Calculated properties

Task: estimate the DFT (PBE) result for neutral Vac_Sb (site 1 of 6) in trigonal Ga₅AlSb₆ (gallium aluminum antimonide) (P3m1) (36-site supercell).
Answer: average outward displacement of the defect's nearest neighbors -0.298 Å and maximum displacement of a host atom from its unrelaxed position 0.942 Å

Q: What does DFT (PBEsol) give for Ba_Ca in cubic CaHF (F4̄3m) (1 of 8 replaced)?
A: The lattice parameter along the a axis is 5.509 Å, the average distance from the impurity site to the 8 nearest atoms is 2.550 Å and the ΔV_atom/V_atom is 6.302 %.

Task: estimate the MACE-MPA-0 (machine-learned potential) result for monoclinic Ge₅SSe₂Te₂ (Cm).
Answer: bulk modulus B 29 GPa

Q: What does PW91 give for the (001) tetragonal Nb₂VCN₂ surface (I4/mmm) (13.4 Å thick film) (remark: doubtful: it includes the strain energy of another functional's geometry)?
A: The surface energy γ is 0.47 J/m2.

Task: estimate the r2SCAN meta-GGA result for a (101̄0)-oriented surface of rhombohedral Ti₃Nb₃Bi₂ intermetallic (R32) (4.3 Å thick film) (remark: doubtful: it includes the strain energy of another functional's geometry).
Answer: surface energy γ 1.39 J/m2

Task: estimate the PBE+D3 result for the (110) rock-salt LiCl surface (3.6 Å thick film) (remark: doubtful: it includes the strain energy of another functional's geometry).
Answer: surface energy γ 0.45 J/m2

Task: estimate the r2SCAN meta-GGA result for neutral Vac_N (site 6 of 6) in triclinic Y₂Ga₂AlInN₆ (P1) (36-site supercell).
Answer: calculated maximum gap around the Fermi energy 1.344 eV and calculated HOMO-LUMO energy gap ΔEHL 0.441 eV

Task: estimate the DFT (PBEsol) result for a (100)-oriented surface of orthorhombic NiCuAl₂ intermetallic (Imm2) (4.1 Å thick film).
Answer: work function 4.57 eV

Task: estimate the DFT (PBE) result for a freestanding sheet of rhombohedral SnBiSbTe₄ (R3m) (2 ML).
Answer: calculated minimum direct band gap 0.494 eV

Q: What does PBE+D3(BJ) give for trigonal La₂PI₂ (P3̄m1)?
A: The heat of formation is -1.79 eV atom⁻¹.

Task: estimate the PBE+D3(BJ) result for a freestanding sheet of trigonal TiS₂ (titanium sulfide) (P3̄m1) (5 ML).
Answer: density of states within about 0.2 eV of the Fermi energy 0.167 states/eV per atom

Measurements on CsPbBr2Cl (alloy, Pnma) find a band gap of 2.59 eV.
Task: estimate the PBEsol0 result for tetragonal CsPbBr₂Cl (P4/mmm).
Answer: calculated electronic band gap 2.66 eV

Task: estimate the revPBE result for a (100)-oriented surface of orthorhombic FeSnAs (iron tin arsenide) (Pmn2₁) (7.5 Å thick film) (remark: doubtful).
Answer: work function 4.05 eV

Task: estimate the DFT-LDA result for a freestanding sheet of CrSiTe₃.
Answer: net magnetic moment μ 0.60 μ_B/atom

Task: estimate the PBE+D3(BJ) result for a freestanding sheet of rhombohedral Pt₃Se₄S₂ (R3) (2 ML).
Answer: mean NN distance 2.459 Å, thickness excluding van der Waals radii 7.605 Å and mean spacing of neighbouring layers 4.930 Å

Q: What does DFT (PBE) give for orthorhombic PtSi (Pnma) (at a (001) biaxial strain of -2%)?
A: The density of states within about 0.4 eV of the Fermi energy is 0.243 states/eV per atom.

Task: estimate the PET-MAD-S 1.6 (machine-learned potential) result for neutral Vac_Al in rhombohedral InAlAsSb (R3m) (28 atoms per supercell, pure elements as reference).
Answer: formation enthalpy 0.95 eV

Task: estimate the rev-vdW-DF2 result for a sheet of ZrSSe (P-3m1) (1 layer) (remark: doubtful).
Answer: valence band maximum below the vacuum level 6.02 eV

When bulk Cd (P63/mmc) is measured, the band gap is 0 eV (a metal, no gap).
Task: estimate the DFT-LDA result for the (101̄1) hcp Cd surface (7.1 Å thick film).
Answer: calculated electronic band gap 0.00 eV

Q: What does DFT (PBEsol) give for a freestanding sheet of Cr₂Br₅Cl (remark: doubtful)?
A: The E_vac − E_CBM is 4.64 eV.

Q: What does DFT (PBEsol) give for trigonal MgCdTe₂ (magnesium cadmium telluride) (P3m1)?
A: The lattice parameter along the a axis is 4.576 Å and the unit cell dimension c is 7.463 Å.

Q: What does PET-OMat-S (machine-learned potential) give for a neutral Zn vacancy in ZnSiPAs (R3m) (28-atom cell, from the pure elements)?
A: The formation enthalpy is 2.46 eV.

Task: estimate the DFT (PBEsol) result for a (100)-oriented surface of orthorhombic AuSn₂Sb₂ (gold tin antimonide) (Aea2) (9.9 Å thick film).
Answer: work function 4.24 eV

Q: What does DFT (PBE) give for the (112̄0) rhombohedral SnGeSeTe surface (R3m) (4.2 Å thick film)?
A: The valence band maximum below the vacuum level is 4.87 eV.